First-principles data

[DFT (r2SCAN)] YbCu2O2 (space group I41/amd): mean atomic volume = 13 Å^3/atom
[DFT-PBE] trigonal ZrK2F6 (space group P-3m1): mean atomic volume = 17 Å^3/atom [expt.: ZrK2F6 (Cmcm): volume = 14.46 Å³/atom (diffraction)]
[DFT (r2SCAN)] SmSbTe (space group I4/mmm): mean atomic volume = 30 Å^3/atom
[hybrid DFT (HSE06)] delta-TaN: mean atomic volume = 11 Å^3/atom [expt.: TaN (P6/mmm): volume = 11.28 Å³/atom (diffraction)]
[DFT (r2SCAN)] tetragonal Ta4YC5 (space group I4/m): mean atomic volume = 12 Å^3/atom
[DFT (r2SCAN)] TiRhAl (space group Pnma), no spin: mean atomic volume = 15 Å^3/atom
[DFT-PBE] IrSn4 (space group I41/acd): mean atomic volume = 24 Å^3/atom [expt.: volume = 22.66 Å³/atom (diffraction)]
[DFT-PBEsol] CuReO4 (space group I-4): mean atomic volume = 25 Å^3/atom
[r²SCAN+D4] hexagonal Mo2Li6I9Br3 (space group P-62m): mean atomic volume = 30 Å^3/atom
[DFT (r2SCAN)] triclinic RuCoSr2O6 (space group P-1): mean atomic volume = 12 Å^3/atom
[DFT (r2SCAN)] rhombohedral Be3BN3 (space group R3c): mean atomic volume = 8 Å^3/atom
[DFT (r2SCAN)] TiSi2O6 (space group C2/c): mean atomic volume = 12 Å^3/atom
[DFT-PBE] orthorhombic IrErGe (space group Pnma): mean atomic volume = 19 Å^3/atom
[DFT-PBE] Na2CrS2 (space group Cmc21): mean atomic volume = 22 Å^3/atom
[DFT (r2SCAN)] hexagonal NiPaSi (space group P-6m2): mean atomic volume = 18 Å^3/atom
[r²SCAN+U] orthorhombic MoLi2O2 (space group Immm): mean atomic volume = 11 Å^3/atom
[DFT-PBE] Ca4LaSb4 (space group P6322): mean atomic volume = 31 Å^3/atom
[r²SCAN0] trigonal Be2RbF5 (space group P321): mean atomic volume = 14 Å^3/atom [expt.: Be2RbF5 (P1): volume = 14.31 Å³/atom (diffraction)]
[DFT-PBE] NaAu (space group Fd-3m): mean atomic volume = 21 Å^3/atom
[DFT (r2SCAN)] tetragonal LiNaS (space group P4/nmm): mean atomic volume = 17 Å^3/atom
[DFT (r2SCAN)] orthorhombic Re2W2ScB5 (space group Cmcm): mean atomic volume = 10 Å^3/atom
[DFT-PBE] ZrTi2O6 (space group P42/mnm): mean atomic volume = 11 Å^3/atom
[hybrid DFT (HSE06)] hexagonal Sc3RbO5 (space group P-6m2): mean atomic volume = 13 Å^3/atom
[DFT (r2SCAN)] tetragonal Cu2Ca3O4F2 (space group I4/mmm): mean atomic volume = 12 Å^3/atom
[DFT (r2SCAN)] α-Al2O3 (space group R-3c): mean atomic volume = 8 Å^3/atom [expt.: volume = 8.47 Å³/atom (diffraction)]
[DFT (r2SCAN)] orthorhombic VCoO4 (space group Fmm2): mean atomic volume = 11 Å^3/atom
[DFT (r2SCAN)] monoclinic TaAg2NaO4 (space group P2/c): mean atomic volume = 14 Å^3/atom
[DFT (r2SCAN)] tetragonal ScSbO4 (space group I-4m2): mean atomic volume = 13 Å^3/atom
[hybrid DFT (HSE06)] trigonal CaCO3 (space group P3_221): mean atomic volume = 12 Å^3/atom [expt.: CaCO3 (R-3c): volume = 12.22 Å³/atom (diffraction)]
[r²SCANh] tetragonal ZnCN2 (space group I-42d): mean atomic volume = 8 Å^3/atom
[r²SCAN+rVV10] tetragonal Bi2AgO2I3 (space group P4/nmm): mean atomic volume = 26 Å^3/atom
[r²SCAN+rVV10] tetragonal NiBr2 (space group I4_1/amd): mean atomic volume = 23 Å^3/atom [expt.: NiBr2 (R-3m): volume = 24.21 Å³/atom (diffraction)]